Computed values

Crystal  Space group  Case  Functional  Remark  Atomic volume [Å3/atom]  expt.
Al₆WTi  No. 12  -0.5% uniaxial strain along [100]  MACE-MPA-0 (machine-learned potential)  -  14.9  -
Cu₃AsSe₄  No. 215  -  HSE  -  21.5  -
MgSr₃Ba₄Ge₄  No. 6  +0.75% biaxial strain in the (001) plane  MACE-MPA-0+D3(BJ) (machine-learned potential)  -  33.4  -
WVCN  No. 156  -  GGA-PBEsol  -  9.5  -
titanium carbide  No. 187  -  SCAN  -  10.7  TiC (Fm-3m): volume = 10.13 Å³/atom (diffraction)
HgAg₂GeSOTe₂  No. 1  -0.5% biaxial strain in the (001) plane  r²SCAN  doubtful: it relaxed to a cell whose proportions differ from the given one's by over 8%  24.3  -
C₄H₇BrAtNS₂  No. 9  -  HSE  -  17.3  -
C₃H₃N₇O₃  No. 2  -  SevenNet-0+D3(BJ) (machine-learned potential)  doubtful: it relaxed to a cell whose proportions differ from the given one's by over 8%  11.4  volume = 10.86 Å³/atom (150 K, diffraction)
Sn₄SiCGe₄  No. 1  -1% biaxial strain in the (001) plane  optPBE-vdW  -  24.7  -
WMn₃O₆  No. 148  -  MACE-MPA-0 (machine-learned potential)  not the ground state  12.9  volume = 11.96 Å³/atom (diffraction)
Pb₆SSe₄Te  No. 8  at 4.5 GPa  GGA-PBEsol  -  26.7  -
M-niobium pentoxide  -  +1% uniaxial strain along [110]  CHGNet 0.3.0 (machine-learned potential)  -  14.9  unstrained Nb2O5 (I4/mmm): volume = 14.29 Å³/atom (diffraction)